First-principles data

1. Hf2ZnC [P6_3/mmc]: PET-OMat-S (machine-learned potential) bulk modulus K 121 GPa
2. ordered Hg0.375Zn0.625S0.75Te0.25 [P3m1]: HISS+SOC volume 23.8 A^3/atom
3. RuNiPd4 [Amm2]: PET-OMat-S (machine-learned potential) volume 14.4 A^3/atom
4. Co5Ge3 [Cmmm], +2.4% biaxial (010) strain at constant perpendicular cell length: DFT-PBEsol (remark: doubtful) ΔE vs. the undeformed cell 19.24 meV per atom
5. Ir2AgCu3Al2 [R3m], +2% biaxial (0001) strain at constant perpendicular cell length: mBEEF near-Fermi-level density of states (DOS, window half-width ≈ 0.2 eV) 0.424 states/eV per atom
6. CuIr7 [Fm-3m]: r2SCAN-L near-Fermi-level density of states (DOS, window half-width ≈ 0.4 eV) 1.236 states/eV per atom
7. Sn3Zn2Te5 [R-3m]: optPBE-vdW near-Fermi-level density of states (DOS, window half-width ≈ 0.2 eV) 0.170 states/eV per atom
8. K2CuC2O6 [Fdd2], at 6 GPa: DFT-r2SCAN magnetic moment per atom 0.09 μB per atom
9. Te2O3F2 [P-1], uniaxial strain ε = +3.6% along [100]: rev-vdW-DF2 volume 14.5 A^3/atom
10. Zr7TaSi8 [Cm]: PET-OMAD-S (machine-learned potential) bulk modulus K 142 GPa
11. Hf2PtS4Se2 [Cm]: r2SCAN+D3(BJ) calculated E_g (direct) 1.373 eV
12. Ca6SnSiNF [F-43m]: PET-MAD-S 1.6 (machine-learned potential) volume 22.6 A^3/atom
13. NbPt2Al5 [I4/mmm]: DFT-HSE06 volume 15.3 A^3/atom
14. Mg5NiIn [P4/mmm]: DFT-r2SCAN volume 20.3 A^3/atom
15. Li9NSe3 [Pm-3m]: MACE-MPA-0+D3(BJ) (machine-learned potential) modulus of rigidity (Hill average) 41.95 GPa, Young's modulus E in the Hill approximation 100.2 GPa, elastic constant C11 100.3 GPa, elastic constant C12 31.62 GPa, elastic constant C44 47.97 GPa, VRH Poisson's ratio 0.194
16. NbWSi3C5 [P3m1]: SevenNet-l3i5 (machine-learned potential) modulus of rigidity (Hill average) 56.54 GPa, Young's modulus E in the Hill approximation 153.8 GPa, elastic constant C11 270.5 GPa, elastic constant C12 115.3 GPa, elastic constant C13 123.1 GPa, elastic constant C33 418.0 GPa
17. dipotassium cyanamide [C2/m]: LAK electron effective mass m* 0.67 m₀
18. Pd2Ag3 [R-3m]: SevenNet-l3i5 (machine-learned potential) elastic constant C44 31.09 GPa, VRH Poisson's ratio 0.358, longitudinal sound speed in the polycrystalline material 4.002 km s⁻¹, v_t (polycrystal) 1.879 km s⁻¹, θ_D from elastic constants 245.7 K
19. GeWS2Se2 [C2/m]: DFT-r2SCAN near-Fermi-level density of states (DOS, window half-width ≈ 0.2 eV) 0.350 states/eV per atom
20. Au2In [P6_3/mmc]: revTPSS near-Fermi-level density of states (DOS, window half-width ≈ 0.2 eV) 0.249 states/eV per atom
21. In3Al2Sb2As3 [Imm2], +2% biaxial strain in the (010) plane: DFT-PBEsol ΔE vs. the undeformed cell 7.231 meV per atom, average in-plane stress (tensile positive) 2.016 GPa
22. beta-acetonitrile (ethanenitrile) [Cmc2_1], at 2 GPa: GW (G0W0@PBEsol) calculated bandgap energy 9.79 eV
23. ordered BeCl1.5I0.5 [Cm]: r2SCAN+D3(BJ) (remark: doubtful) hole eff. mass (directional harmonic avg.) 3.879 m₀
24. hcp nickel [P6_3/mmc], applied [0001]–[1-100] shear of +1.5%: r2SCAN+SOC near-Fermi-level density of states (DOS, window half-width ≈ 0.2 eV) 1.513 states/eV per atom, highest spin moment of any atom 0.718 μB, largest orbital moment magnitude on any atom 0.053 μB [experiment: unstrained Ni (Fm-3m): ordered moment 0.62 μB (for Ni, neutron scattering)]